crystal	space group	case	method	volume [Å³/atom]	expt.
chalcopyrite CdGeAs2	I-42d	-2.4% biaxial strain in the (100) plane	PET-OMat-S (machine-learned potential)	25.8	-
CaCd2S3	C2/m	-	r2SCAN	21.2	-
cubic samarium iridium boride SmIr3B	Pm-3m	-0.75% (001) biaxial strain	r2SCAN	15.1	-
fct PtCo	-	-	r2SCAN	13.4	volume = 13.34 Å³/atom (diffraction)